Fe$_{2}$CoNi (#47) was studied in WC, where its total magnetic moment per atom equals 1.73 Bohr magnetons per atom.
ZrGeO$_{4}$ (#65) was studied in PBEsol, where its cell volume per atom equals 11.1 A^3/atom. Measurements on ZrGeO4 (I41/a) find a volume of 10.41 Å³/atom (diffraction).
Within LAK, Ca$_{2}$HgSb (#225) (+1% (111) biaxial strain) is found to have a N(E) within ~0.2 eV of E$_{F}$ of 0.723 states/eV per atom and an average electron speed at the Fermi level of 5.770 10⁵ m/s.
ScFeGe (#189) (AFM, alternating (0001) planes) was studied in LDA, where its total magnetic moment per atom equals 0.00 Bohr magnetons per atom.
Ge2Sn3SiN8 (Pm) (+0.75% biaxial strain in the (100) plane) was studied in r²SCAN, where its electron band mass equals 0.21 mₑ.
Within MACE-MPA-0 (machine-learned potential), MgCd2HgS4 (P1) is found to have a cell volume per atom of 25.7 A^3/atom.
Within PET-OMAD-S+D3(BJ) (machine-learned potential), SnSiC2 (P63mc) (-2.4% biaxial strain in the (0001) plane) is found to have a cell volume per atom of 12.3 A^3/atom.
AlB$_{2}$N$_{3}$ (#156) (pressurized to 4 GPa) was studied in LDA, where its N(E) within ~0.4 eV of E$_{F}$ equals 0.280 states/eV per atom.
Within PBE, LiCuO (#67) is found to have a hole conductivity effective mass (directional harmonic mean) of 0.793 mₑ.
Within PBEsol+SOC, a sheet of SnSSe is found to have an electron band mass of 0.34 mₑ.
Within PET-OMat-S+D3(BJ) (machine-learned potential), Sc$_{2}$YAlN$_{4}$ (#123) is found to have a Voigt–Reuss–Hill shear modulus of 143.0 GPa, a VRH-averaged elastic modulus E of 342.1 GPa, a single-crystal elastic constant C11 of 377.2 GPa, a single-crystal elastic constant C12 of 69.42 GPa, a single-crystal elastic constant C13 of 100.7 GPa and a single-crystal elastic constant C33 of 393.5 GPa.
Within PET-MAD-S 1.6 (machine-learned potential), Mg5Cd3Se8 (P222) (remark: without LO-TO splitting) is found to have a top zone-centre optical mode of 318 cm^-1.